formula  space group  case  functional  volume [Å³/atom]  measured
TiPd  P4/mmm  no spin  r²SCAN+rVV10  15.1  TiPd (Pm-3m): volume = 16.08 Å³/atom (diffraction)
Pd5TlAs  P4/mmm  -  r2SCAN meta-GGA  16.5  -
ThK₂O₃  C2/m  -  r2SCAN meta-GGA  18.6  -
Tb2RuGe2  C2/m  -  r2SCAN meta-GGA  20.7  volume = 20.61 Å³/atom (diffraction)